| formula | space group | functional | result | measured |
|---|---|---|---|---|
| NaHf2Te4 | P2/m, No. 10 | r2SCAN+rVV10 | fraction of daylight transmitted by a 10-nm-thick film 62 %; bandwidth of hyperbolic dispersion 0.56 eV; mean imaginary part of the interband dielectric function from 800 to 2500 nm 3.4 | - |
| Sr3Au2Zn2P4 | P-3m1 | DFT (r2SCAN) | lightness in the CIE L*a*b* color space 69; a* (CIELAB colour) -2; CIELAB b* -2; C*ab 3 | - |
| LuNiGe2 | Cmcm, No. 63 | DFT (r2SCAN) | cell volume per atom 16.9 Å3/atom | LuNiGe2 (Immm): volume = 16.95 Å³/atom (293 K, diffraction) |
| RbTe3 | C2/m, No. 12 | hybrid DFT (HSE06) | theoretical direct band gap 0.57 eV; bandgap calculated with spin–orbit coupling (SOC) 0.21 eV; theoretical lowest direct bandgap including spin-orbit interaction 0.51 eV | - |
| LaZnBi2 | P4/nmm | r2SCAN+rVV10 | EFG Vzz (La) -1.70 ×10²¹ V/m²; lanthanum electric field gradient (EFG) asymmetry parameter 0.00; abs(CQ) for La 8.47 MHz; highest NQR transition frequency for La 1.82 MHz; EFG Vzz (Zn) -1.54 ×10²¹ V/m²; zinc electric field gradient (EFG) asymmetry parameter 0.00 | - |
| VCoPd | C2/m, No. 12 | DFT (r2SCAN) | bulk elastic modulus 204 GPa | - |
| BaSrCuGe3 | Fmmm, No. 69 | DFT (r2SCAN) | 4p-projected electron count per Ge site in the occupied bands 3.4; EF-referenced center of mass of the occupied Ge 4p partial DOS -2.62 eV | - |
| FeCoPd4 | P4/mmm, No. 123 | DFT (r2SCAN) | bulk elastic modulus 174 GPa | - |